Simulation summary

Q: What does PBEsol give for orthorhombic mercury zinc selenide Hg3ZnSe4 (Amm2) (+0.5% (100) biaxial strain)?
A: The energy relative to the unstrained cell is 0.300 meV/atom and the mean in-plane stress, positive in tension is 0.416 GPa.

Q: What does PET-MAD-S 1.6 (machine-learned potential) give for TiAuF6 (Fm-3m)?
A: The lowest optical phonon at the zone centre (negative if imaginary) is -89.42 cm⁻¹.

Q: What does LDA give for trigonal Na2BeGeSb2 (P3m1) (remark: doubtful)?
A: The hole mass (harmonic mean over directions) is 0.453 m_e.

Q: What does LDA give for TiCu2Al (Fm-3m)?
A: The volume is 12.8 Å³/atom.
Measurements on it find a volume of 13.66 Å³/atom (diffraction).

Q: What does SevenNet-0 (machine-learned potential) give for monoclinic magnesium scandium tungsten oxide Mg2ScWO6 (C2/m) (remark: without LO-TO splitting)?
A: The highest zone-center phonon is 763 cm-1.

Q: What does PBEsol+DMFT give for orthorhombic intermetallic WCo5PtAl (Amm2)?
A: The largest lasting moment of a d shell in the paramagnet is 0.350 μB, the largest instantaneous moment of a d shell is 1.494 μB and the mass enhancement of the quasiparticles is 1.562.

Task: estimate the SevenNet-0 (machine-learned potential) result for tetragonal lutetium tin oxide Lu2SnO (P4/nmm).
Answer: volume 20.7 Å³/atom

Q: What does PBEsol give for orthorhombic intermetallic Ta6V2Au (Immm)?
A: The density of states within about 0.2 eV of the Fermi level is 0.881 states/eV per atom, the shear modulus (Hill average) is 68.27 GPa, the Young's modulus (Hill average) is 184.7 GPa, the Poisson's ratio (Hill average) is 0.353, the longitudinal speed of sound in a polycrystal is 4.418 km/s and the transverse speed of sound in a polycrystal is 2.107 km/s.